DFT results

As measured, unstrained LiC (Immm) has a highest zone-centre phonon of 1872 cm⁻¹ (powder, Raman at room temperature). GGA-PBE gives LiC in Immm (-2.25% biaxial strain in the (100) plane, other dimensions held) (remark: without LO-TO splitting) an ω_max(Γ) of 1902 1/cm. MACE-MPA-0+D3(BJ) (machine-learned potential) gives InAl2As2Sb in Imm2 (on the lattice of GaAl2As2Sb) (remark: without LO-TO splitting) an ω_max(Γ) of 383 1/cm.